Simulation summary

When V_Zr⁰ in HfZr2Pt4Sb4 (I-42m) (33-atom cell, chemical potentials of the pure elements) is calculated with SevenNet-l3i5 (machine-learned potential), the formation enthalpy is 2.98 eV.
When F substituting for O in rutile-type ZrO2 (P42/mnm) (12.5% F) is calculated with PBEsol (remark: doubtful), the total spin magnetic moment of the cell is 0.479 μB and the largest local magnetic moment (spin contribution) is 0.078 μB.
We ran r2SCAN on a BaMg2Ga6(100) slab (Immm) (6.5 Å thick) and found that its N(E) within ~0.2 eV of EF is 0.492 states/eV per atom.
When SrRhBi (P2_1/m) is calculated with optB86b-vdW, the N(E) within ~0.2 eV of EF is 0.526 states/eV per atom.
When CaMn2Bi2 (P21/m) is calculated with r2SCAN+rVV10 (remark: not the ground state), the net magnetization is 1.69 μB/atom.
We ran r2SCAN+D3(BJ)-ATM on B_i⁰ in Sr2CaCu2 (P4/mbm) (periodic cell with 30 atoms) and found that its N(E) within ~0.4 eV of EF is 0.643 states/eV per atom.
When a La3ScZn4(110) slab (P4/mmm) (12.3 Å thick) is calculated with HSE06, the work function is 3.15 eV.
We ran r2SCAN+D3(BJ) on Br_I (next to 1 Bi, 4 I, 4 O and 4 Y) in a sheet of YBiO2I2 (1 in every 8 substituted) (remark: doubtful) and found that its electron affinity χ is 4.12 eV.
We ran HSE12 on a K2TlVSe4(001) slab (I-42m) (7.6 Å thick) and found that its calculated energy gap is 2.74 eV.
We ran r2SCAN on MnAlB (P2/m) and found that its calculated energy gap is 0.00 eV.
When a Fr2NaAsBr6(110) slab (Fm-3m) (7.8 Å thick) is calculated with PBEsol, the ionization energy is 6.12 eV.
When MgIn2SiO6 (I4/m) is calculated with PBEsol, the mean atomic volume is 10.1 Å^3/atom.
When P_C (site 1 of 3) in TiHfCN (P4mm) (1 in every 12 substituted) is calculated with r2SCAN-L (remark: doubtful: it includes the strain energy of another functional's geometry), the energy of substitution is 2.55 eV.
When a (100) slab of YPdBC (ca. 9 Å thick, in the ordered crystal's own setting, outermost Pd sites occupied by Cu) is calculated with HSE06, the work function is 3.17 eV.
We ran HISS+SOC on a HgZn4STe4(11-20) slab (R3m) (6.4 Å thick) (remark: doubtful: it includes the strain energy of another functional's geometry) and found that its specific surface energy is 0.24 J m-2.
We ran PBEsol on the (101) surface of VMo4GeSi2 (I4/mcm) (10.8 Å film) and found that its work function is 4.44 eV.
We ran r2SCAN+rVV10 on a La2Sc4Ge3O2(101) slab (I4/mmm) (4.2 Å thick) and found that its work function is 2.65 eV.
We ran mBJ on Ba3NiO4 (R-3c) and found that its largest local magnetic moment (spin contribution) is 1.490 μB.
When bulk TlHgCl3 (Pnma) is measured, the band gap is 2.74 eV (single crystal, 292 K, optical absorption edge). When a TlHgCl3(010) slab (Pnma) (6.4 Å thick) is calculated with HSE06, the calculated direct gap Eg,dir is 4.207 eV.
We ran PBEsol on Se_Sb (next to 4 In) in In4AlAs3Sb2 (R3m) (1 in every 8 substituted) and found that its energy of substitution is -0.56 eV.
When an alpha-cristobalite GeO2(101) slab (4.1 Å thick) is calculated with SCAN+rVV10, the ionization energy is 8.70 eV.
We ran PET-OMat-S (machine-learned potential) on TaTiSi3C5 (Cm) and found that its mean atomic volume is 11.8 Å^3/atom.
We ran vdW-DF2 on a MgCd5Te6(010) slab (Cm) (20.6 Å thick) and found that its electron affinity χ is 4.59 eV.
We ran optB88-vdW on Sr_La in La2IrRh3Ga4 (C222) (1 in every 6 substituted) and found that its N(E) within ~0.4 eV of EF is 0.491 states/eV per atom.
When an YAlO3(110) slab (Pmc2_1) (11.8 Å thick) is calculated with N12, the electron affinity χ is 2.02 eV.
When Ba3SrCa2Tc2O12 (P-4) is calculated with r2SCAN, the mean atomic volume is 14.4 Å^3/atom.
When RuCu4Al5 (Cm) is calculated with HSE06, the N(E) within ~0.4 eV of EF is 0.264 states/eV per atom.
We ran r2SCAN on an Ag4Cu(001) slab (P4/nmm) (19.1 Å thick) and found that its N(E) within ~0.2 eV of EF is 0.270 states/eV per atom.
We ran optB86b-vdW on TaFeP (Pnma) and found that its N(E) within ~0.4 eV of EF is 0.429 states/eV per atom.
We ran HSE06 on the (010) surface of CaNi2P4 (Fddd) (6.9 Å film) and found that its calculated energy gap is 0.00 eV.
When V_C⁰ (next to 3 Hf and 3 Zr) in Hf3ZrC2Sn2 (P3m1) (32-atom cell, chemical potentials of the pure elements) is calculated with optPBE-vdW (remark: doubtful: it includes the strain energy of another functional's geometry), the formation enthalpy is 3.27 eV.
We ran r2SCAN on Mg6Sn2O (P-3m1) and found that its elastic-constant Debye temperature TD is 335.8 K.